## Ti4O5 (space group #87), under 3 GPa
PET-OMAD-S (machine-learned potential) results
volume: 10 Å³/atom

## Mg3Sb2 (space group P-3m1), -1% biaxial strain in the (11-20) plane
PET-OMat-S (machine-learned potential) results
volume: 26 Å³/atom
experiment: unstrained Mg3Sb2 (P-3m1): volume 26.18 Å³/atom (diffraction)

## In2Al2N3P (space group #25), (001) in-plane biaxial strain of +2.25%
r²SCAN results
volume: 15 Å³/atom

## AlCu (space group #187), -1% [1-100] uniaxial strain
r²SCAN results
volume: 13 Å³/atom
experiment: unstrained AlCu (C2/m): volume 14.03 Å³/atom (diffraction)

## hcp Ru (space group P63/mmc), at 10 GPa
SevenNet-0 (machine-learned potential) results
volume: 14 Å³/atom
experiment: Ru (P63/mmc) at ambient pressure: volume 13.55 Å³/atom (diffraction)

## AuAg2Cu2In7 (space group #3), under 6 GPa
PET-OMAD-S (machine-learned potential) results
volume: 19 Å³/atom

## In6P5As (space group #8), -1% [001] uniaxial strain
PET-MAD-S 1.6 (machine-learned potential) results
volume: 26 Å³/atom

## BiMnVO6 (space group #102)
PBE+U results
volume: 12 Å³/atom

## AgAlOSe (space group #160)
PBE+D3(BJ) results
volume: 17 Å³/atom

## Sn2CGe (space group #156)
PET-OMat-S (machine-learned potential) results
volume: 23 Å³/atom

## CuInTe2 (space group #160)
optB88-vdW results
volume: 31 Å³/atom
experiment: CuInTe2 (I-42d): volume 29.33 Å³/atom (diffraction)

## CoPdNi (space group #156), (11-20) in-plane biaxial strain of -3%
GGA-PBE results
volume: 12 Å³/atom

## CoAuZn3 (space group #156)
MACE-MPA-0 (machine-learned potential) results
volume: 16 Å³/atom

## MnCu3 (space group #65)
GGA-PBEsol results
remark: not the ground state
volume: 12 Å³/atom

## AgCu4Al5 (space group C2/m)
PBE+D3(BJ) results
volume: 14 Å³/atom

## BeZn5S5Te (space group #156)
GGA-PBE results
volume: 21 Å³/atom